First-principles data

DFT-r2SCAN gives monoclinic CoNi2Cu3Sn2 (space group Pm) (uniaxial strain ε = +1.5% along [100]) a volume of 13.2 Å³ per atom.
DFT-r2SCAN predicts that orthorhombic BP2N (space group Pmm2) (remark: doubtful: it includes the strain energy of another functional's geometry) has a heat of formation of 0.37 eV atom⁻¹.
r2SCAN+rVV10+SOC predicts that trigonal tellurium (at p = 1.5 GPa) (remark: without LO-TO splitting) has a top zone-centre optical mode of 133 cm^-1. In experiments on Te (P3221) at ambient pressure, the highest zone-centre phonon is 141 cm⁻¹ (Raman at room temperature).
DFT-PBE predicts that orthorhombic Ta2NbSi6 (space group C222) ((001) in-plane biaxial strain of +1.6%) has a largest Nb–ligand distance in the first coordination shell of 2.889 angstrom and a lattice strain perpendicular to the (001) planes of -0.522 %.